delafossite YCuO<sub>2</sub> (R-3m) by OFR2 (remark: doubtful) → harmonic average of the effective mass of holes over crystal directions 2.515 m₀
cubic lithium gallium nitride (Li<sub>3</sub>GaN<sub>2</sub>) (Ia-3), -2% isotropic strain within the (110) plane by DFT (PBEsol) (remark: without LO-TO splitting) → highest phonon wavenumber at q = 0 (without LO–TO splitting) 769 1/cm
tetragonal MgFeSn (P4/nmm), ↑↑↓↓ spin order by BLYP → net magnetic moment μ 0.00 μB/atom
cubic CsKUBr<sub>6</sub> (F-43m) by SevenNet-l3i5 (machine-learned potential) → average volume per atom 40.3 Å³/atom
Cs2PdS2 (Cmc21), -2.4% biaxial strain in the (100) plane by DFT (PBEsol) → elastic strain energy 7.370 meV/atom, half-trace of the in-plane stress tensor (compression negative) -1.758 GPa
orthorhombic TiTaIrCo<sub>5</sub> (Pmm2) by HSE06 hybrid DFT → E<sub>f</sub> 0.03 eV per atom
hexagonal Y<sub>3</sub>Rh<sub>2</sub>CuIn<sub>3</sub> (P-62m) by DFT (PBEsol) → mean density of states in a window of roughly ±0.2 eV centred on E<sub>F</sub> 0.579 states/eV per atom
cubic C<sub>4</sub>H<sub>12</sub>Br<sub>4</sub>FeP (F-43m) by G0W0+BSE → ground-state direct-exciton binding energy 2.267 eV, lowest bright exciton energy 2.729 eV, refractive index at 589 nm including excitonic effects 1.740
TiMoCo6 (P-6m2), -3% biaxial strain in the (0001) plane by r2SCAN meta-GGA → lattice strain perpendicular to the (0001) planes 1.752 %
tetragonal CsAu<sub>2</sub>P (I4<sub>1</sub>/amd) by MACE-MPA-0 (machine-learned potential) → elastic stiffness constant C<sub>11</sub> 49.60 GPa, elastic stiffness constant C<sub>12</sub> 51.02 GPa, elastic stiffness constant C<sub>13</sub> 29.12 GPa, elastic stiffness constant C<sub>33</sub> 35.39 GPa, elastic stiffness constant C<sub>44</sub> -4.61 GPa
trigonal HfTi<sub>3</sub>Bi<sub>2</sub>P<sub>2</sub> (P3m1) by HSE06 hybrid DFT (remark: doubtful: it includes the strain energy of another functional's geometry) → E<sub>f</sub> -0.87 eV per atom
monoclinic In<sub>3</sub>Ga<sub>2</sub>As<sub>5</sub> (C2) by DFT (PBEsol) → average volume per atom 25.9 Å³/atom
tetragonal Cs<sub>2</sub>TlCl<sub>5</sub> (I4mm), uniaxial [110] strain of +1.5% by LAK → theoretical direct gap E<sub>g</sub>,dir 2.664 eV
orthorhombic Zr<sub>2</sub>B<sub>3</sub> (Cmcm), uniaxial [001] strain of +2% by DFT (PBEsol) → average volume per atom 11.5 Å³/atom
rhombohedral CoCu<sub>4</sub>Al<sub>2</sub> (R-3m) by DFT (PBEsol) → mean density of states in a window of roughly ±0.2 eV centred on E<sub>F</sub> 0.481 states/eV per atom, DOS spin polarization near E<sub>F</sub> -11.53 %, largest local spin magnetic moment μ<sub>spin</sub> 0.637 μ_B
monoclinic C<sub>30</sub>H<sub>18</sub> (P2<sub>1</sub>/c), at 2 GPa by DFT-LDA → electron band mass 1.82 m₀
tetragonal K<sub>2</sub>CuAuI<sub>6</sub> (I4/mmm) by PET-OMAD-S (machine-learned potential) → average volume per atom 36.9 Å³/atom
monoclinic Ag<sub>4</sub>Ge<sub>2</sub>S<sub>4</sub>TeSe (Cm), -1% isotropic strain within the (001) plane by DFT (PBEsol) → electron band mass 0.07 m₀
orthorhombic zirconium titanate (ZrTiO<sub>4</sub>) (Pmmm) by rSCAN → theoretical band gap 2.20 eV [expt.: ZrTiO4 (alloy, Pbcn): band gap = 3.65 eV (diffuse reflectance at room temperature)]
monoclinic Ag<sub>2</sub>ZnSiS<sub>4</sub> (Pc), under uniaxial strain of +1.5% in the [001] direction, other dimensions fixed by PBEsol+D3 → theoretical band gap 1.80 eV [expt.: unstrained Ag2ZnSiS4 (monoclinic, Pc): band gap = 3.28 eV (direct)]
tetragonal BaCo<sub>2</sub>Sn<sub>2</sub> (I4/mmm) by DFT (PBEsol) → ρ 7.433 g cm⁻³, mean nearest-neighbor separation 2.705 angstrom, cell parameter a 4.429 angstrom, cell length c 11.22 angstrom, mean bond length between the Sn site and its 4 nearest neighbours 2.496 angstrom
tetragonal MnFe<sub>2</sub>PdPt<sub>2</sub> (P4mm), at the lattice parameters of MnFe<sub>2</sub>PdNi<sub>2</sub> by r2SCAN meta-GGA → v<sub>t</sub> (polycrystal) 2.958 km/s, θ<sub>D</sub> from elastic constants 426.4 K
CsGeO6Cl (P312) by r2SCAN meta-GGA → G<sub>H</sub> 32.57 GPa, Young's modulus (Voigt–Reuss–Hill average) 84.61 GPa, elastic stiffness constant C<sub>11</sub> 194.5 GPa, elastic stiffness constant C<sub>12</sub> 80.04 GPa, elastic stiffness constant C<sub>13</sub> 17.04 GPa, elastic stiffness constant C<sub>33</sub> 88.58 GPa
Sc2Ti6AsP3 (Amm2) by PET-OMAD-S (machine-learned potential) → average volume per atom 15.5 Å³/atom